Calculated properties

In the lab, SrZrO3 (Pnma) shows a formation enthalpy of -1767.3 kJ/mol (298 K). Calculations on SrZrO3 (C2/m) with DFT (PBEsol) yield an enthalpy of formation of -3.28 eV per atom.
Calculations on ZnAl2Se4 (I-42m) with DFT (PBEsol) (remark: without LO-TO splitting) yield a maximum zone-center phonon frequency (no LO-TO splitting) of 403 cm^-1.
With DFT (PBEsol), we obtain for zinc-blende BeS (biaxial ε<sub>∥</sub> = -0.5%, (111) plane) a volume per atom of 14.1 Å^3/atom.
Calculations on AsBiSe<sub>3</sub> (R3m, rhombohedral) with MACE-MPA-0+D3(BJ) (machine-learned potential) yield an enthalpy of formation of -0.27 eV per atom.
Calculations on CdPt<sub>3</sub> (Pm-3m, cubic) with r2SCAN meta-GGA yield a volume per atom of 16.0 Å^3/atom.
Calculations on Cs<sub>2</sub>S<sub>4</sub>Sn<sub>2</sub>Sr (C2/m, monoclinic) with DFT (PBEsol) yield a B<sub>0</sub> of 24 GPa.
Calculations on I<sub>4</sub>K<sub>2</sub>Mg (I4/mmm, tetragonal) with PET-MAD-S 1.6 (machine-learned potential) yield a volume per atom of 42.1 Å^3/atom.
Calculations on ordered Mg<sub>0.4</sub>Cd<sub>0.6</sub>S<sub>0.8</sub>Se<sub>0.2</sub> (Imm2, orthorhombic) (biaxial ε<sub>∥</sub> = +1.5%, (001) plane) with r2SCAN meta-GGA (remark: without LO-TO splitting) yield a maximum zone-center phonon frequency (no LO-TO splitting) of 360 cm^-1.
Experimentally, NNaO2 (Imm2) has an optical gap of 3.14 eV (293.15 K, optical absorption edge). With HSE06@PBE, we obtain for ferroelectric NNaO<sub>2</sub> a calculated band-gap energy of 4.39 eV.
Calculations on GeNaSb (R3m, rhombohedral) with PET-OMat-S (machine-learned potential) yield an enthalpy of formation of -0.20 eV per atom.
With DFT (PBEsol), we obtain for ordered Mg<sub>0.6</sub>Zn<sub>0.4</sub>Se<sub>0.4</sub>Te<sub>0.6</sub> (R3m, rhombohedral) a volume per atom of 28.4 Å^3/atom.
With SOGGA, we obtain for thortveitite-type In<sub>2</sub>O<sub>7</sub>Si<sub>2</sub> (-1% [001] uniaxial strain) a calculated band-gap energy of 2.86 eV.